GGA-PBE predicts that B2 MgPd (remark: doubtful) has a mean Fermi velocity of 6.233 10⁵ m/s.

r²SCAN+rVV10 predicts that hexagonal ZrMoN2 [P-6m2] ((10-10) in-plane biaxial strain of +2%, no out-of-plane cell relaxation) (remark: doubtful) has a mean Fermi velocity of 2.408 10⁵ m/s.

GGA-PBE gives cubic GaSn3 [Fm-3m] (at 1.5 GPa) (remark: doubtful) a mean Fermi velocity of 11.18 10⁵ m/s.

WC gives hexagonal rhodium aluminide [P63/mmc] (remark: doubtful) a mean Fermi velocity of 4.681 10⁵ m/s.

r2SCAN meta-GGA predicts that tetragonal PtHg2 [P4/mmm] (uniaxial [110] strain of +3%) (remark: doubtful) has a mean Fermi velocity of 9.601 10⁵ m/s.

GGA-PBE predicts that rhombohedral SiSn [R-3m] (remark: doubtful) has a mean Fermi velocity of 4.707 10⁵ m/s.

GGA-PBEsol predicts that hexagonal Mn2SeTe [P-6m2] (uniaxial [0001] strain of -2.4%) has a mean Fermi velocity of 3.181 10⁵ m/s, a largest spin moment on one atom of 3.635 μB, an energy relative to the unstrained cell of 3.052 meV/atom and a uniaxial stress, positive in tension of -1.751 GPa.

r2SCAN meta-GGA gives tetragonal TiTaN2 [P4/mmm] (remark: doubtful) a mean Fermi velocity of 8.298 10⁵ m/s.

GGA-PBE gives rhombohedral CuAl3 [R-3m] (remark: doubtful) a mean Fermi velocity of 9.192 10⁵ m/s.

GGA-PBE predicts that Ni3Al [Fm-3m] (on the lattice of Ni3Sn) has a mean Fermi velocity of 2.658 10⁵ m/s and a largest spin moment on one atom of 0.000 μB. Experimentally, unstrained Ni3Al (cubic Cu3Au type (L1_2), Pm-3m) has an ordered moment of 0.075 μB (for Ni, magnetisation).

GGA-PBE predicts that trigonal FeRhNi2 [P3m1] has a mean Fermi velocity of 2.182 10⁵ m/s, a spin polarisation near the Fermi level of -45.68 %, a largest spin moment on one atom of 2.757 μB, a Drude plasma energy (mean over directions) of 5.235 eV, a Drude plasma energy (in the basal plane) of 5.758 eV and a resistivity times mean free path, ρλ (mean over directions) of 7.490 10⁻¹⁶ Ω m².

WC gives bcc gold a mean Fermi velocity of 14.03 10⁵ m/s.

GGA-PBEsol gives trigonal InAgCu2 [P-3m1] a mean Fermi velocity of 9.562 10⁵ m/s, a shear modulus (Hill average) of 26.36 GPa, a Young's modulus (Hill average) of 73.04 GPa, an elastic constant C11 of 124.1 GPa, an elastic constant C12 of 91.23 GPa and an elastic constant C13 of 89.13 GPa.

r2SCAN meta-GGA gives L12 ScGa3 [Pm-3m] (remark: doubtful) a mean Fermi velocity of 6.411 10⁵ m/s.

rev-vdW-DF2 gives cubic NiAg [Pm-3m] a mean Fermi velocity of 2.376 10⁵ m/s and a largest spin moment on one atom of 0.237 μB.

r²SCAN+rVV10 gives trigonal HfMoN2 [P-3m1] (remark: doubtful) a mean Fermi velocity of 3.571 10⁵ m/s.

GGA-PBEsol gives simple cubic antimony (at 3 GPa) a mean Fermi velocity of 16.44 10⁵ m/s.

GGA-PBEsol predicts that tetragonal CoAgZn2 [P4/mmm] ((001) in-plane biaxial strain of +1%, no out-of-plane cell relaxation) has a mean Fermi velocity of 4.836 10⁵ m/s.

r2SCAN meta-GGA predicts that cubic HgSb3 [Pm-3m] (remark: doubtful) has a mean Fermi velocity of 6.997 10⁵ m/s.

revPBE predicts that AlB2-type calcium disilicide (remark: doubtful) has a mean Fermi velocity of 6.647 10⁵ m/s.

RPBE predicts that tetragonal AuZr2 [I4/mmm] (in the CuZr2 lattice) has a mean Fermi velocity of 4.512 10⁵ m/s.

GGA-PBE predicts that hexagonal BaAs2 [P6/mmm] (remark: doubtful) has a mean Fermi velocity of 4.062 10⁵ m/s.

RPBE gives L21 Ru2FeSi a mean Fermi velocity of 3.390 10⁵ m/s, a spin polarisation near the Fermi level of 61.02 % and a largest spin moment on one atom of 3.011 μB. As measured, it has an ordered moment of 3.7 μB (Heusler, L21/B2, for Fe, 4.2 K).

PW91 gives L11 CuNi [R-3m] a mean Fermi velocity of 3.555 10⁵ m/s and a largest spin moment on one atom of 0.000 μB.

WC predicts that orthorhombic InSbPAs [Pmm2] (remark: doubtful) has a mean Fermi velocity of 6.061 10⁵ m/s.

r2SCAN meta-GGA predicts that rhombohedral cadmium [R-3m] (remark: doubtful) has a mean Fermi velocity of 14.61 10⁵ m/s.

GGA-PBE gives hexagonal Ir2GaSn [P-6m2] a mean Fermi velocity of 5.282 10⁵ m/s.

GGA-PBEsol gives L1₂-ordered Pt3Ag (+0.5% (110) biaxial strain) (remark: doubtful) a mean Fermi velocity of 4.010 10⁵ m/s.

r2SCAN meta-GGA gives hcp tin (remark: doubtful) a mean Fermi velocity of 13.07 10⁵ m/s.

LAK gives tetragonal NiAg3 [P4/mmm] (uniaxial [110] strain of -0.5%) a mean Fermi velocity of 6.103 10⁵ m/s.

revPBE predicts that MgPb [Pmma] has a mean Fermi velocity of 10.77 10⁵ m/s.

r²SCAN+rVV10 gives rhombohedral PtSiCSn [R3m] (in the PbSiCSn lattice) a mean Fermi velocity of 6.488 10⁵ m/s.